With HSE, we obtain for rhombohedral CoRuVSi3 (space group R3m, rhombohedral) a volume of 13.8 Å³/atom.

Calculations on antiperovskite InLa3O (space group Pm-3m, cubic) with LDA yield a volume of 25.0 Å³/atom.

Calculations on CsBrF2 (space group R-3m) with PET-MAD-S 1.6 (machine-learned potential) (remark: doubtful: it relaxed to a cell whose proportions differ from the given one's by over 8%) yield a volume of 30.7 Å³/atom.

Calculations on Si3Ge7 (space group R3m) (-1% biaxial strain in the (0001) plane) with AM05 yield a volume of 21.8 Å³/atom.

With r²SCAN, we obtain for monoclinic Al2Ag2SeS3 (space group C2, monoclinic) a volume of 22.0 Å³/atom.

Calculations on Hf5SnSe12 (space group F222) with PBE0 yield a volume of 26.3 Å³/atom.

With HSE, we obtain for tetragonal Al3Ir4W (space group P4/mmm, tetragonal) a volume of 13.6 Å³/atom.

With r2SCAN+D3(BJ), we obtain for trigonal ordered SnS1.5Te0.5 (space group P-3m1, trigonal) a volume of 25.7 Å³/atom.

Calculations on tetragonal Cu2AgPd3 (space group P4/mmm, tetragonal) with PET-OMAD-S (machine-learned potential) yield a volume of 13.9 Å³/atom.

Calculations on orthorhombic PdFrO2 (space group Cmcm, orthorhombic) with r²SCAN yield a volume of 25.3 Å³/atom.

Calculations on rhombohedral silicon phosphide (space group R3m, rhombohedral) with rVV10 yield a volume of 21.0 Å³/atom. In experiments on SiP (Cmc21), the volume is 20.64 Å³/atom (293 K, diffraction).

Calculations on tetragonal AuPt2Ru (space group P4/mmm, tetragonal) with optPBE-vdW yield a volume of 16.0 Å³/atom.